Computed values

Pt₃Ag (No. 139), Mg substituting for Ag (Mg_Ag), sublattice concentration 1/8 by BEEF-vdW → electronic density of states near the Fermi level (within about 0.4 eV) 1.107 states/eV per atom
Co₃Si, (100)-oriented film, approximately 8 Å thick by hybrid DFT (HSE06) → calculated band-gap energy 0.00 eV
FrNa₂P (No. 59) by DFT (r2SCAN) → heat of formation -0.39 eV/atom
HfNb₂WN₂ (No. 99), neutral Hf vacancy (V_Hf), 24-atom supercell by DFT-PBEsol → electronic density of states near the Fermi level (within about 0.4 eV) 0.619 states/eV per atom
scheelite-type CaMoO₄, Er substituting for Mo (Er_Mo), sublattice concentration 1/8 by DD-RSH-CAM (remark: doubtful) → calculated widest band gap in the vicinity of the Fermi level 2.481 eV; vs expt.: undoped CaMoO4 (tetragonal scheelite, I41/a): band gap = 3.79 eV (powder, UV-vis diffuse reflectance)
TlPS₃(1 1 0) (No. 71), 5.1 Å slab by PET-OMAD-S (machine-learned potential) → surface formation energy 0.06 J m⁻²
Ta3CSe3 (R-3) by rVV10 → K0 64 GPa
LiGaSi (F-43m), (110) surface, 22.6 Å film by DFT (r2SCAN) → mean distance to the closest neighbouring atom 2.497 Å, film thickness measured between the outermost atomic centers 20.97 Å, smallest interatomic separation 2.418 Å
TaIr (Pmma), W substituting for Ir (site 1 of 2), 16.7% W by vdW-DF3-opt2 → electronic density of states near the Fermi level (within about 0.4 eV) 0.737 states/eV per atom
IrNiSe₄ (No. 12) by HSEsol → electronic density of states near the Fermi level (within about 0.4 eV) 0.296 states/eV per atom
Zn₃PbSe₄ (No. 221) by r2SCAN+SOC → electronic density of states near the Fermi level (within about 0.4 eV) 0.161 states/eV per atom
Ba₂AgCu(0 1 0) (No. 11), 9.3 Å slab by DFT-PBEsol → electronic density of states near the Fermi level (within about 0.2 eV) 0.810 states/eV per atom
K₅AuI₄(0 0 1) (No. 139), 17.3 Å slab by hybrid DFT (HSE06) → calculated band-gap energy 3.46 eV
TaSiTe (P4/nmm) by DFT (r2SCAN) → electronic density of states near the Fermi level (within about 0.4 eV) 0.405 states/eV per atom
In₃PAs₂ (No. 6), Fe substituting for In (Fe_In) (site 3 of 6), Fe doping level: 8.33% by DFT (r2SCAN) → unit-cell parameter a 7.355 Å, unit cell dimension b 4.244 Å, c lattice constant 10.37 Å, mean distance between the dopant and its 4 nearest neighbours 2.442 Å, change in average atomic volume -2.026 %
NbSn2S6 (P-31m), sheet, 3 layers by HSE06+D3(BJ) (remark: doubtful: the cells may differ in a second way, such as a distortion that only some of them made, so their differences needn't come from the stated change) → WF 6.03 eV